Measurements on Pd3Fe (Pm-3m) find a saturation moment per atom of 1 μB (Cu3Au type, approximate value). When L12 Pd3Fe is calculated with DFT-PBEsol, the magnetic moment per atom is 1.08 μB per atom.
We ran DFT-PBEsol on CoPd2Ni3 (C2, monoclinic) and found that its magnetic moment per atom is 0.75 μB per atom.
We ran DFT (LDA) on TiAl3O6 (R3, rhombohedral) (using the YAl3O6 cell parameters) and found that its magnetic moment per atom is 0.10 μB per atom.
We ran DFT-r2SCAN on MnFeP2 (Pmc21, orthorhombic) and found that its magnetic moment per atom is 0.47 μB per atom.
We ran PBE+U on Cr3Tl2Se6O18 (P1, triclinic) and found that its magnetic moment per atom is 0.14 μB per atom.
In experiments on unstrained SrRuO3 (orthorhombic perovskite, Pnma), the saturation moment per atom is 0.28 μB. We ran SCAN on SRO (I4/mcm, tetragonal) (under biaxial strain of +1.5% in the (110) plane) and found that its magnetic moment per atom is 0.40 μB per atom.
We ran DFT-r2SCAN on Pt3Fe3Co2 (P-4m2, tetragonal) and found that its magnetic moment per atom is 1.75 μB per atom.
When NbTi3O8 (C2/m, monoclinic) (+2.4% [100] uniaxial strain, lateral dimensions fixed) is calculated with DFT-PBE, the magnetic moment per atom is 0.05 μB per atom.
In experiments on unstrained NiMnSb (F-43m), the saturation moment per atom is 1.283 μB. We ran TPSS on half-Heusler NiMnSb (uniaxial strain ε = +2.4% along [001]) and found that its magnetic moment per atom is 1.33 μB per atom.
We ran DFT-PBE on BaCaMn2Bi4 (P4mm, tetragonal) (biaxially strained by +2% in the (100) plane, cell otherwise fixed) (remark: not the ground state) and found that its magnetic moment per atom is 1.01 μB per atom.
When Na2ScCoF7 (C2/m, monoclinic) is calculated with DFT-r2SCAN, the magnetic moment per atom is 0.00 μB per atom.
When VTaO2Se2 (Cmmm, orthorhombic) is calculated with DFT-PBEsol, the magnetic moment per atom is 0.00 μB per atom.
We ran DFT-r2SCAN on Lu2FeO4 (Cmce, orthorhombic) and found that its magnetic moment per atom is 0.00 μB per atom.
We ran PBE+U on KCr3F10 (Fdd2, orthorhombic) and found that its magnetic moment per atom is 0.21 μB per atom.
When Mg4Cr2O7 (Cmce) is calculated with DFT-r2SCAN, the magnetic moment per atom is 0.00 μB per atom.
We ran DFT-HSE06 on Li4MnCo3O8 (R-3m, rhombohedral) (under biaxial strain of -3% in the (0001) plane) and found that its magnetic moment per atom is 0.12 μB per atom.
When Fe14CoNi (Pm-3m, cubic) is calculated with DFT-PBE, the magnetic moment per atom is 2.25 μB per atom.
We ran DFT-PBE on vanadium(III) oxyfluoride (R-3, rhombohedral) and found that its magnetic moment per atom is 0.67 μB per atom.
We ran PBE+U on Sr4Y2Fe2O9 (Fmmm, orthorhombic) and found that its magnetic moment per atom is 0.00 μB per atom.
When InNiZrF7 (Cmcm, orthorhombic) is calculated with DFT-r2SCAN, the magnetic moment per atom is 0.20 μB per atom.
When Cu5Ni (P-6m2, hexagonal) is calculated with DFT-r2SCAN, the magnetic moment per atom is 0.04 μB per atom.
We ran DFT-PBE on VCoSn (P-62c) and found that its magnetic moment per atom is 0.01 μB per atom.
We ran WC on PdPtNi2 (P4mm, tetragonal) and found that its magnetic moment per atom is 0.50 μB per atom.
We ran DFT-PBEsol on DyZnTl (P63/mmc, hexagonal) (using the LaZnTl cell parameters) and found that its magnetic moment per atom is 1.57 μB per atom.